First-principles data

* ScGdO3 (scandium gadolinium oxide) (P3m1, trigonal): DFT (PBEsol) E_f -3.52 eV atom⁻¹
* LiO8 (C2/m), +2% biaxial strain in the (001) plane, other dimensions held: rev-vdW-DF2 calculated bandgap energy 0.00 eV
* CdSnO2 (P4mm): MACE-MPA-0+D3(BJ) (machine-learned potential) E_f -1.16 eV atom⁻¹
* MnTi2O4 (Fd-3m), +2% uniaxial strain along [001]: PET-OMat-S (machine-learned potential) strain energy 0.682 meV atom⁻¹, uniaxial stress (+ tensile, − compressive) 1.349 GPa
* Ta2VN3 (P-6), -2.25% biaxial strain in the (0001) plane: DFT (PBEsol) volume 10.2 Å3/atom
* YInAl2N4 (yttrium indium aluminum nitride) (Pmmm, orthorhombic): DFT (PBEsol) volumetric mass density 5.772 g/cc, average nearest-neighbour interatomic distance 2.220 Å, unit-cell parameter a 3.180 Å, length of lattice vector b 4.528 Å, lattice constant c 6.268 Å, average distance from the In site to its 6 nearest neighbors 2.222 Å
* ZrWSe4 (P2/m): WC density of electronic states g(E) within roughly 0.2 eV on either side of the Fermi level 0.541 states/eV per atom
* Ba2ZrTiO6 (Fm-3m), -1.5% uniaxial strain along [111]: DFT (PBE) strain energy 2.463 meV atom⁻¹, uniaxial stress (+ tensile, − compressive) -3.743 GPa
* Zn4S3Se (P3m1, trigonal), (11-20) in-plane biaxial strain of +1.5%: DFT (PBEsol) lowest q = 0 optical phonon frequency ν_opt (minus sign if imaginary) 47.32 cm⁻¹, relative permittivity εr (electronic contribution, averaged over directions) 6.382, zero-frequency electronic refractive index (directional average) 2.526
* Si4Ge2As3P3, sheet: DFT-LDA calculated bandgap energy 1.72 eV
* K3TaNb2O9 (potassium tantalum niobium oxide) (Cm, monoclinic), (100) in-plane biaxial strain of +1%: DFT (PBEsol) unit-cell parameter a 5.622 Å, length of lattice vector b 5.714 Å, lattice constant c 12.08 Å, volumetric mass density 5.377 g/cc, average nearest-neighbour interatomic distance 2.087 Å, shortest bond length from O to its first coordination sphere 1.903 Å
* CrFeNi2 (P4mm): MACE-MPA-0 (machine-learned potential) bulk modulus B0 188 GPa
* InGaPAs (P3m1, trigonal), [0001] axis strained by -3%, remaining dimensions unchanged: HSE06@PBE calculated minimum direct energy gap 0.913 eV
* TaPtGe (P4/nmm), at 2 GPa: r2SCAN meta-GGA volume 16.8 Å3/atom
* ReSTe (P-6m2, hexagonal): PBE+D3(BJ) unit-cell parameter a 3.305 Å, lattice constant c 12.71 Å, volumetric mass density 9.555 g/cc, average nearest-neighbour interatomic distance 2.551 Å
* IrMn intermetallic (P4/mmm, tetragonal), uniaxial [110] strain of +1.5%: LAK density of electronic states g(E) within roughly 0.2 eV on either side of the Fermi level 0.706 states/eV per atom, average band velocity magnitude at EF 5.370 10⁵ m/s, spin polarization ratio near the Fermi energy 22.25 %
* Ti2AuCu intermetallic (P4mm, tetragonal): DFT (PBE) density of electronic states g(E) within roughly 0.2 eV on either side of the Fermi level 0.578 states/eV per atom, average band velocity magnitude at EF 3.784 10⁵ m/s
* NaMnMo2O8 (sodium manganese molybdenum oxide) (C2/c, monoclinic): PBE+U magnetic moment per atom 0.33 Bohr magnetons per atom
* In2GaAlN4 (indium gallium aluminum nitride) (Cm, monoclinic), uniaxial [100] strain of +1.5%: DFT (PBE) directionally averaged hole effective mass (harmonic mean) 0.269 m0, strain energy 1.800 meV atom⁻¹, uniaxial stress (+ tensile, − compressive) 2.943 GPa
* SrSi2 (strontium silicide) (P-3m1, trigonal): PET-OMAD-S (machine-learned potential) elastic constant C44 46.64 GPa, Voigt-Reuss-Hill Poisson ratio ν_VRH 0.261, polycrystalline longitudinal sound velocity 5.240 km s⁻¹, vt (polycrystal) 2.982 km s⁻¹, Debye temperature from elastic constants 349.1 K [lab value: SrSi2 (P4332): Debye temperature 380 K (polycrystal, from elastic constants, quoted from Hashimoto et al.)]
* NbN (Fm-3m), on the lattice of HfN: DFT (PBE) density of electronic states g(E) within roughly 0.2 eV on either side of the Fermi level 0.564 states/eV per atom, average band velocity magnitude at EF 7.477 10⁵ m/s, arithmetic mean of the Voigt and Reuss shear moduli 96.62 GPa, E_VRH 252.2 GPa, elastic constant C11 430.1 GPa, elastic constant C12 108.3 GPa [lab value: unstrained NbN (Fm-3m): shear modulus 165 GPa (Voigt average of elastic constants measured by neutron scattering), C11 608 GPa (295 K, neutron scattering), C12 134 GPa (295 K, neutron scattering); unstrained NbN (cubic, Fm-3m): Young's modulus 360 GPa (298 K)]
* CoVS4 (cobalt vanadium sulfide) (Cmmm, orthorhombic): revPBE (remark: doubtful: it includes the strain energy of another functional's geometry) E_f -0.28 eV atom⁻¹
* Ag5CuSn2 intermetallic (Pmm2, orthorhombic): DFT (PBE) (remark: without LO-TO splitting) top zone-centre optical mode 151 cm⁻¹
* Si, pressure: 1.5 GPa: r2SCAN+rVV10 volume 19.7 Å3/atom [lab value: Si (Fd-3m) at ambient pressure: volume 20.02 Å³/atom (300 K, diffraction)]
* ZrSi5N8 (I-4, tetragonal), uniaxial [100] strain of -0.8%: DFT (PBE) volume 10.7 Å3/atom
* Cd3Zn3S4Se2 (P3m1, trigonal), biaxially strained by -3% in the (0001) plane, cell otherwise fixed: DFT (PBE) directionally averaged hole effective mass (harmonic mean) 0.407 m0, strain energy 19.41 meV atom⁻¹, direction-averaged in-plane stress σip (positive for tension) -4.267 GPa
* NbVCo intermetallic (Amm2, orthorhombic): DFT (PBE) magnetic moment per atom 0.00 Bohr magnetons per atom
* LiS4Br, free-standing 2D crystal: DFT (PBEsol) workfunction 5.52 eV
* Ga6AlN7 (C2/m), +1% biaxial strain in the (100) plane: HSE06@PBE calculated bandgap energy 1.69 eV
* Au3Mg2 intermetallic (P-3m1, trigonal): SevenNet-0 (machine-learned potential) lowest q = 0 optical phonon frequency ν_opt (minus sign if imaginary) 43.63 cm⁻¹
* TaMoCN (Cm): PET-OMAD-S (machine-learned potential) volume 10.4 Å3/atom
* VOCl (Pmmn, orthorhombic), (001) in-plane biaxial strain of -0.8%: LAK magnetic moment per atom 0.67 Bohr magnetons per atom